DFT results

InCoF₆ (space group No. 148) was studied in r²SCAN, where its volume equals 13.1 Å³/atom. FeMn₂ (space group No. 139) was studied in r2SCAN+DMFT at 600 K with a fixed double counting, where its resistivity's change with a tenth of the assumed scattering rate equals 5 %, its paramagnet's power factor at 600 K by DMFT equals 0.0 μW/(cm K²) and its paramagnet's electronic thermal conductivity at 600 K by DMFT equals 14.9 W/(m K). Within r2SCAN+rVV10, InNaSe₂ (space group No. 166) is found to have a shear modulus of 29 GPa and a Young's modulus of 71 GPa. Within r²SCAN, MoCrO₄ (space group No. 65) is found to have a shear modulus of 124 GPa and a Young's modulus of 318 GPa. Within r2SCAN, from the elastic constants, ZnSc2Se4 (space group Fd-3m) is found to have a longitudinal sound speed of a polycrystal of 4.80 km/s, a shear sound speed of a polycrystal of 2.52 km/s and a Debye temperature from the elastic constants of 290 K. downeyite (SeO₂) was studied in r2SCAN+rVV10, where its density equals 4.24 g/cm³, its energy above competing phases equals -198 meV/atom and its cohesive energy equals 3.55 eV/atom. When it is measured, the density is 4.162 g/cm³ (selenolite). Hf₂Na₆O₇ (space group No. 15) (temperature: 300) was studied in r²SCAN, where its lattice thermal conductivity in its best direction at 300 K by the Boltzmann equation in r2SCAN equals 3.51 W/(m K), its mean lattice thermal conductivity with one isotope of each element at 300 K by the Boltzmann equation in r2SCAN equals 3.15 W/(m K), its share of the heat-carrying phonons' scattering that is by four-phonon collisions at 300 K by the Boltzmann equation in r2SCAN equals 8.9 %, its free path beyond which half of the heat is carried at 300 K by the Boltzmann equation in r2SCAN equals 25.8 nm, its lattice thermal conductivity along a at 300 K by the Boltzmann equation in r2SCAN equals 3.29 W/(m K) and its lattice thermal conductivity along b at 300 K by the Boltzmann equation in r2SCAN equals 3.19 W/(m K). Within r²SCAN, Ga₃Hf₂Sc (space group No. 44) is found to have a density of 8.98 g/cm³, an energy above competing phases of 21 meV/atom, a cohesive energy of 4.82 eV/atom and a states at Fermi level of 0.62 per eV per atom. Within r²SCAN, Al₂La₃(013) (space group No. 71) is found to have a work function of 2.93 eV. Ba3Ga2N4 (space group Pnna) was studied in HSE06, where its volume equals 18.1 Å³/atom. As measured, it has a volume of 18.23 Å³/atom (diffraction). InPd₂Y (space group No. 225) was studied in r²SCAN, where its energy of formation equals -0.87 eV/atom. PbCd₃Ho(151) (space group No. 65) was studied in r²SCAN, where its surface energy equals 0.70 J/m2. Mo₄Ta (space group No. 87) was studied in r²SCAN, where its energy of formation equals -0.11 eV/atom. In₂CdGeAs₄(102) (space group No. 121) was studied in r2SCAN+rVV10, where its ionization energy equals 5.08 eV. ZnMg₂S₃ (space group No. 9) was studied in r2SCAN+rVV10, where its lattice thermal conductivity in its best direction at 300 K by the Boltzmann equation in r2SCAN equals 13.95 W/(m K). hexagonal tungsten bronze-type AlF₃ was studied in r²SCAN, where its shear modulus equals 67 GPa and its Young's modulus equals 140 GPa. TiGe₂O₆ (space group No. 136) was studied in r2SCANh, where its calculated least direct gap equals 2.93 eV, its calculated band gap with spin-orbit coupling equals 2.93 eV, its density equals 5.56 g/cm³ and its energy above competing phases equals 35 meV/atom. Within r2SCAN+rVV10, Sn3Te4 (space group R-3m) is found to have a net moment of 0.00 μB/atom. Within r²SCAN, Fe₄TbB (space group No. 191) is found to have an energy of formation of -0.17 eV/atom. Within HSE06, Cs₂GeSe₃ (space group No. 12) is found to have a calculated band gap of 2.66 eV. Within Boltzmann equation in the hybrid HSE06, ZnHgO₂ (space group No. 166) is found to have a share of the lattice thermal conductivity that is tunnelling between modes at 300 K by the Boltzmann equation in HSE06 of 3.15 %, a ratio of the best direction's lattice thermal conductivity to the worst's at 300 K by the Boltzmann equation in HSE06 of 2.11, a lattice thermal conductivity in its worst direction at 300 K by the Boltzmann equation in HSE06 of 5.08 W/(m K), a mean width of the phonons, as a share of their frequency, at 300 K by the Boltzmann equation in HSE06 of 4.70 %, a mean lattice thermal conductivity at 300 K by the Boltzmann equation in HSE06 of 6.96 W/(m K) and a mean lattice thermal conductivity in HSE06 at 300 K in grains of 20 nm of 3.44 W/(m K). Within r²SCAN, Ti₂MgTe₄ (space group No. 12) is found to have a calculated band gap of 0.00 eV. Within r2SCAN's bands fitted to HSE06's (with spin-orbit coupling), Ga₂BiS₄ (space group No. 126) is found to have a band gap of the bands used, in HSE06 with spin-orbit coupling of 2.40 eV. chalcopyrite GaCuTe₂ was studied in HSE06, where its net moment equals 0.00 μB/atom.